Computed values

- strontium ruthenium silicide (SrRuSi3) in #107: PBEsol+DMFT largest lasting moment of a d shell in the paramagnet 0.077 μB, largest instantaneous moment of a d shell 1.386 μB, mass enhancement of the quasiparticles 1.054
- niobium nitride (Nb4N5) in #87, uniaxial [100] strain of +1.5%: PBEsol+DMFT largest lasting moment of a d shell in the paramagnet 0.041 μB, largest instantaneous moment of a d shell 1.553 μB, mass enhancement of the quasiparticles 1.073
- Br2CdClK in #11: GGA-PBEsol volume 30.2 Å³/atom
- magnesium silver tin selenide (MgAg2SnSe4) in #121: LAK (remark: doubtful: it includes the strain energy of another functional's geometry) energy of formation -0.60 eV/atom
- BaAu2Sn2 intermetallic in #11: PET-OMat-S (machine-learned potential) volume 27.2 Å³/atom; vs expt.: BaAu2Sn2 (P4/nmm): volume = 25.76 Å³/atom (273 K, diffraction)
- titanium manganese rhodium germanide (TiMnRhGe) in #216: HSEsol volume 12.7 Å³/atom
- MgS2Te4Zn5 in #156, at a pressure of 6 GPa: HSE calculated smallest direct gap 1.296 eV
- TlCu3O2 in P2: optB88-vdW (remark: doubtful: it includes the strain energy of another functional's geometry) energy of formation -0.58 eV/atom
- Sr2ZnAl7 intermetallic in #115: HSE12 calculated band gap 0.00 eV
- quartz (silica) in #154, biaxially strained by -2% in the (0001) plane: SCAN+rVV10 volume 11.9 Å³/atom; vs expt.: unstrained SiO2 (P3121): volume = 12.58 Å³/atom (diffraction)
- BeMg3Se2Te2 in #25: r2SCAN+D3(BJ) (remark: without LO-TO splitting) top optical phonon 461 cm-1
- GeSi3V3W in #6: r²SCAN phonon-limited resistivity at 300 K 29.7 μΩ cm
- Be3Hg2SSe4 in R3m: r²SCAN energy of formation -0.57 eV/atom
- Bi2AsSe2 in C2/m: GGA-PBEsol shear modulus (Hill average) 20.40 GPa, Young's modulus (Hill average) 52.01 GPa, highest zone-centre vibration of the computed cell 240.2 cm⁻¹, Poisson's ratio (Hill average) 0.275, longitudinal speed of sound in a polycrystal 2.851 km/s, transverse speed of sound in a polycrystal 1.589 km/s
- Sr2AuP in Fm-3m: GGA-PBEsol lowest optical phonon at the zone centre (negative if imaginary) 74.57 cm⁻¹, birefringence (extraordinary less ordinary index) 0.000
- Ca2Pt5AuAl4 intermetallic in #65, uniaxial [001] strain of +1.5%: r2SCAN-L uniaxial stress, positive in tension 3.089 GPa
- TaW4Nb intermetallic in #35: vdW-DF calculated band gap 0.00 eV
- spinel ZnGa2O4 in Fd-3m: B1WC calculated smallest direct gap 4.290 eV
- LaPdBi2 intermetallic in #129: r2SCAN+SOC energy of formation -0.79 eV/atom
- InAl3Ga2N6 in Cm: DFT-LDA calculated smallest direct gap 2.445 eV
- VPd in Pmma, +1.5% uniaxial strain along [100]: r²SCAN volume 14.0 Å³/atom
- 3R-WS2 in R3m, +0.5% uniaxial strain along [11-20]: r2SCAN+D3(BJ) lowest optical phonon at the zone centre (negative if imaginary) 298.7 cm⁻¹, mean lattice thermal conductivity at 300 K 128.1 W/(m K), lattice thermal conductivity across the c axis at 300 K 190.4 W/(m K), lattice thermal conductivity along the c axis at 300 K 3.490 W/(m K), mean lattice thermal conductivity at 300 K with a single isotope of each element 174.9 W/(m K); vs expt.: unstrained WS2 (P63/mmc): thermal conductivity = 53 W/(m K) (bilayer), thermal conductivity = 124 W/(m K) (in the basal plane, 295 K), thermal conductivity = 1.7 W/(m K) (along c, 295 K)
- Cs2NaSe2TaTe2 in #5: GGA-PBEsol longitudinal speed of sound in a polycrystal 2.061 km/s, transverse speed of sound in a polycrystal 1.063 km/s, elastic Debye temperature 106.0 K
- SrScSn in P4/nmm: GGA-PBEsol lowest optical phonon at the zone centre (negative if imaginary) 77.67 cm⁻¹